DFT results

A two-dimensional (2D) nanosheet of Ag₂RuBr₆ (space group No. 148) (2 layers) was studied in r2SCAN+D3(BJ), where its largest spin moment on one atom equals 1.168 μB.
BaCuCrTe₃ (space group No. 11) was studied in HSE, where its largest spin moment on one atom equals 3.473 μB.
CuNi₂TeO₆ (space group No. 146) was studied in r2SCAN+rVV10, where its largest spin moment on one atom equals 1.671 μB.
Within r²SCAN, the (001) surface of TaTi₂O₆ (space group No. 136) (17.9 Å film) is found to have a largest spin moment on one atom of 0.487 μB.
Mo₃VSe₄Te₄ (space group No. 1) was studied in HSE03, where its largest spin moment on one atom equals 1.418 μB.
Within GGA-PBEsol, the (10-10) surface of Ba2PrSbO6 (space group R-3) (3.5 Å film) (remark: doubtful: the result may have an error that comes from the set-up or the analysis) is found to have a largest spin moment on one atom of 1.309 μB.
Within r²SCAN, Sr2InReO6 (space group P21/c) is found to have a largest spin moment on one atom of 1.093 μB.
Within r²SCAN, the (100) surface of beta-BiFeO₃ (space group No. 62) (5.5 Å film) (remark: not the ground state; doubtful: the result may have an error that comes from the set-up or the analysis) is found to have a largest spin moment on one atom of 3.859 μB.
Within r2SCAN+rVV10, Ba₈Te₄PS₁₅ (space group No. 8) is found to have a largest spin moment on one atom of 0.338 μB.
Rb4Sr8Bi4O19F (space group Fmmm) was studied in r²SCAN (remark: doubtful: the moment doesn't fit the electron count, so bands are partly filled on this k-mesh), where its largest spin moment on one atom equals 0.073 μB.
Within LDA, FeVO₄ (space group No. 74) is found to have a largest spin moment on one atom of 3.168 μB. As measured, FeVO4 (P-1) has an ordered moment of 4.51 μB (for Fe, the largest of three sites, along the ellipse's major axis, at 2 K, by neutron diffraction).
The (11-20) surface of MnPbTeO6 (space group P312) (10.2 Å film) was studied in HISS (remark: not the ground state), where its largest spin moment on one atom equals 2.763 μB.
Cs₂KVCl₆ (space group No. 225) was studied in HSE, where its largest spin moment on one atom equals 1.872 μB.
Within r²SCAN, a neutral vacant indium site (site 1 of 7) in In₇NAs₆ (space group No. 160) (42-atom cell) (remark: doubtful: two programs disagree under PBEsol) is found to have a largest spin moment on one atom of 0.967 μB.
Within HSE, Mn₂TiSe₄ (space group No. 2) is found to have a largest spin moment on one atom of 4.421 μB.
SrAgCrTe3 (space group P21/m) was studied in optB88-vdW, where its largest spin moment on one atom equals 3.421 μB.
A neutral vacant tin site (next to 4 Si) in Sn₃GeSi₂ (space group No. 119) (30-atom cell) was studied in HISS, where its largest spin moment on one atom equals 0.227 μB.
Within LDA, the (010) surface of α-PbCl2-type MnF₂ (10.5 Å film) (remark: not the ground state) is found to have a largest spin moment on one atom of 4.461 μB.
Within Hartree-Fock, Mn₃WO₆ (space group No. 148) (remark: not the ground state) is found to have a largest spin moment on one atom of 4.524 μB. In the lab, Mn3WO6 (Ni3TeO6-type, R3) shows an ordered moment of 4.4 μB (for Mn, 5 K, neutron powder diffraction).
The neutral fluorine self-interstitial in CsSnGaF₆ (space group No. 1) (27-atom cell) was studied in HISS (remark: doubtful: differences from other cells or methods may come from unequal k-meshes, smearings or other settings), where its largest spin moment on one atom equals 0.238 μB.
Rb2NaTiF6 (space group Fm-3m) was studied in HSEsol, where its largest spin moment on one atom equals 0.902 μB.
Within LDA+U+SOC, the (0001) surface of NiGeO3 (space group R-3) (4.5 Å film) is found to have a largest spin moment on one atom of 1.735 μB and a largest orbital moment on one atom, in size of 0.163 μB.
BaFeS₂O₈ (space group No. 147) was studied in vdW-DF-cx, where its largest spin moment on one atom equals 3.594 μB.
Within r²SCAN, the (101) surface of MgCo₅Ga₄ (space group No. 123) (11.2 Å film) (remark: doubtful) is found to have a largest spin moment on one atom of 1.927 μB, a density of states within about 0.2 eV of the Fermi level of 0.396 states/eV per atom and a spin polarisation near the Fermi level of 11.78 %.